First-principles data

compound, symmetry, case, theory, remark, result, measured
Ti3Pt, Pm-3n, +1.5% uniaxial strain parallel to [111], DFT (PBE), -, unit cell dimension a 5.048 angstrom; density 8.745 g/cm^3; nearest-neighbor distance averaged over all atoms 2.594 angstrom; min. Ti–1NN distance 2.524 angstrom; longest Ti–X distance (X = first-shell neighbor) 3.121 angstrom; average strain perpendicular to the loading direction -0.503 %, "unstrained Ti3Pt (A15, Pm-3n): a = 5.032 Å"
HfW3Mo2N6, C2/m, -3.6% biaxial strain parallel to (001), DFT (PBE), -, unit cell dimension a 14.40 angstrom; unit-cell parameter b 2.793 angstrom; lattice parameter c 5.904 angstrom; density 14.07 g/cm^3; nearest-neighbor distance averaged over all atoms 2.158 angstrom; min. Mo–1NN distance 2.148 angstrom, -
LiNbO3-type MgSiO3, -, -, DFT-LDA, doubtful: it includes the strain energy of another functional's geometry, ΔH_f -3.0 eV/atom, "MgSiO3 (enstatite, Pbca): formation enthalpy = -1545.6 kJ/mol, or -3.2038 eV/atom (298.15 K)"
IrCo2Ni, P3m1, -, r2SCAN meta-GGA, doubtful: it includes the strain energy of another functional's geometry, ΔH_f 0.0 eV/atom, -
Pb2SeS, P-4m2, on the lattice of Hg2SeS, r2SCAN meta-GGA, -, "near-Fermi-level density of states (DOS, window half-width ≈ 0.2 eV) 0.190 states/eV per atom; mean Fermi speed 4.171 10⁵ m/s", -
In2GaAlSe6, P-6m2, -, PBEsol+D3(BJ)-ATM, -, ΔH_f -0.4 eV/atom, -
4H-SiC, -, +0.75% biaxial strain parallel to (0001), Vashishta (force field), -, "strain energy 1.654 meV atom⁻¹; average in-plane normal stress (+ tensile, − compressive) 3.335 GPa", -
SnBi2Te4, I-4m2, -, DFT-LDA, -, average volume per atom 34 Å^3/atom, -
MgSiN2, R3m, +1.5% biaxial strain parallel to (0001), DFT (PBE), -, effective mass of electrons 0.25 m_e, -
Pd4GeSi3, Pm, -, DFT (PBEsol), -, density 8.135 g/cm^3; nearest-neighbor distance averaged over all atoms 2.444 angstrom; unit cell dimension a 5.621 angstrom; unit-cell parameter b 3.446 angstrom; lattice parameter c 6.139 angstrom; cell angle beta (conventional cell) 90.06 deg, -
In3AlAs4, R3m, +1.5% biaxial strain parallel to (0001), DFT (PBE), -, unit cell dimension a 4.359 angstrom; lattice parameter c 41.78 angstrom; density 4.864 g/cm^3; nearest-neighbor distance averaged over all atoms 2.617 angstrom; min. As–1NN distance 2.478 angstrom; longest As–X distance (X = first-shell neighbor) 2.691 angstrom, -
SrPbRu2O6, Pmma, "Pmma configuration, 67% heteroatomic pairs", DFT (PBE), -, ΔH_f -1.4 eV/atom, -
Sr2Y2CP2, P-6m2, "uniaxial [1-100] strain of +3%, laterally clamped", r2SCAN meta-GGA, -, "near-Fermi-level density of states (DOS, window half-width ≈ 0.2 eV) 0.105 states/eV per atom", -
SnSiO4, P2_1, -, DFT (PBEsol), doubtful, directionally averaged hole effective mass (harmonic mean) 4.455 m_e, -
rock salt AgF, Fm-3m, -, DFT (PBEsol), -, density 7.248 g/cm^3; nearest-neighbor distance averaged over all atoms 2.440 angstrom; unit cell dimension a 4.881 angstrom; average nearest-neighbor distance at the 6-coordinate Ag site 2.440 angstrom, "density = 7.076 g/cm³ (293 K), a = 4.93 Å (NaCl type)"
InGaN2, P-4m2, +2% uniaxial strain parallel to [100], HSE06@PBE, -, computed direct band gap 1.070 eV, "In0.5Ga0.5N (alloy, wurtzite, P63mc): band gap = 1.75 eV (film, 295 K, optical absorption)"
Cs2GeSe3, C2/m, -, DFT (PBEsol), -, effective mass of electrons 1.35 m_e, -
CdMg3F8, C2/m, -, DFT (PBEsol), doubtful, directionally averaged hole effective mass (harmonic mean) 4.443 m_e, -
MgZn2O3, Cm, -0.75% biaxial strain parallel to (001), DFT-LDA, -, longest Mg–X distance (X = first-shell neighbor) 1.950 angstrom; ε_zz (z normal to the (001) plane) 0.880 %, -
CdHgZn2Te4, R3m, -, vdW-DF-C09, doubtful: it includes the strain energy of another functional's geometry, ΔH_f -0.2 eV/atom, -
Ta2Si3C2Ge3, R3m, -, PET-OMat-S (machine-learned potential), -, average volume per atom 16 Å^3/atom, -
MoW2N3, I4/mmm, at p = 6 GPa, CHGNet 0.3.0 (machine-learned potential), -, average volume per atom 10 Å^3/atom, -
SrPbSn2O6, I-42m, -, r2SCAN meta-GGA, -, unit cell dimension a 5.700 angstrom; lattice parameter c 8.263 angstrom; density 7.772 g/cm^3; nearest-neighbor distance averaged over all atoms 2.170 angstrom, -
CdZnSSe, Pmc2_1, "uniaxial [010] strain of +2.4%, laterally clamped", DFT (PBEsol), -, strain energy 3.453 meV atom⁻¹; axial stress under uniaxial loading (tensile positive) 2.205 GPa, -
TaNbN2, Pm, -2% uniaxial strain along [100], r2SCAN meta-GGA, -, longest Nb–X distance (X = first-shell neighbor) 2.185 angstrom; average strain perpendicular to the loading direction 0.524 %, -
TaS2, Pa-3, -, DFT-LDA, -, "near-Fermi-level density of states (DOS, window half-width ≈ 0.4 eV) 0.812 states/eV per atom; E − E_2H 428.0 meV atom⁻¹", -
Sn2CGe, P-4m2, at 4 GPa, PBE+D3(BJ)+SOC, -, "near-Fermi-level density of states (DOS, window half-width ≈ 0.2 eV) 0.155 states/eV per atom; mean Fermi speed 3.739 10⁵ m/s", -
SbAgSn2Al2, P-6m2, at p = 1.5 GPa, LAK, doubtful, "near-Fermi-level density of states (DOS, window half-width ≈ 0.2 eV) 0.335 states/eV per atom", -
Zn2AsI, P-6m2, -, DFT (PBEsol), -, DOS at the Fermi level 0.202 states/eV per atom; mean Fermi speed 5.899 10⁵ m/s, -
Li8SiGeO8, Amm2, -, HSE06 hybrid DFT, -, computed electronic band gap 6.3 eV, -
W3MoO12, P4, -0.75% biaxial strain in the (001) plane, DFT (PBE), doubtful, lattice parameter c 8.152 angstrom, -
anatase (TiO2), -, "(001)-plane biaxial strain: +3%, cell clamped out of plane", DFT (PBE), -, computed direct band gap 2.247 eV, "unstrained TiO2 (anatase, I41/amd): smallest direct gap = 3.98 eV (experiment quoted from earlier work)"